r²SCAN+rVV10 run on LaCrO3 (Pnma) finished: compression modulus = 192 GPa [experimental value: bulk modulus = 188 GPa (high-pressure neutron powder diffraction at room temperature)]
r²SCAN+rVV10 run on Pd3Se (No. 63), (101) surface finished: surface formation energy = 1.2 J/m2
r²SCAN run on Al3Ho (No. 221) finished: compression modulus = 85 GPa
r²SCAN+rVV10 run on CaGa(HAsO4)(AsO4)·2H2O (No. 4), (10-2) surface finished: surface formation energy = 0.7 J/m2
r²SCAN run on Zr4GaN2 (Cmcm) finished: min. plasma freq. over all directions = 2.26 eV, intraband plasma frequency maximised over crystal directions = 4.59 eV, a-axis plasma energy ħω_p = 4.59 eV, plasma frequency along the b axis = 2.26 eV, c-axis plasma energy ħω_p = 2.32 eV, v_F (rms) = 4.38 10⁵ m/s
r²SCAN run on Au2Zn (No. 139) finished: shear modulus G = 17 GPa, E-modulus = 48 GPa
r²SCAN run on Al2ScSi (No. 123), (112) surface finished: work function φ = 4.0 eV
r²SCAN run on FeSi-type RuSi (No. 198), (221) surface (remark: may be polar) finished: surface formation energy = 2.5 J/m2
r²SCAN run on zircon O4ScV finished: high-frequency dielectric constant = 4.67, minimum optical phonon frequency at q = 0 = 104 1/cm, highest phonon frequency at Γ with the non-analytical term correction = 975 1/cm
r²SCAN run on Se3Tb4Zn (No. 139) finished: elongation of the equilibrium morphology = 1.02, degree of flatness of the equilibrium particle shape = 1, Wulff-averaged surface energy = 0.71 J/m2, formation energy of a 5 nm nanoparticle = -1.503 eV atom⁻¹, area fraction of {001} facets in the Wulff shape = 32.9 %
PBEsol run on Ti3IrN (Imma), (031) surface finished: surface formation energy = 2.5 J/m2
r²SCAN+DMFT at 600 K with a fixed double counting, paramagnetic run on CoNiSi (Pnma), double counting: fixed, kelvin: 600 finished: energy gap from paramagnetic DMFT = 0.0 eV
r²SCAN run on Ga4Mg2Nd (No. 71), (015) surface finished: work function φ = 3.9 eV
r²SCAN+rVV10 run on IrSbSc (No. 216) finished: shear modulus G = 57 GPa, E-modulus = 150 GPa
revTPSS run on GaTi2 (No. 194) finished: net magnetization = 0.0 μB per atom
r²SCAN run on Y5Ga2O2 (Imma) finished: E_form = -1.7 eV atom⁻¹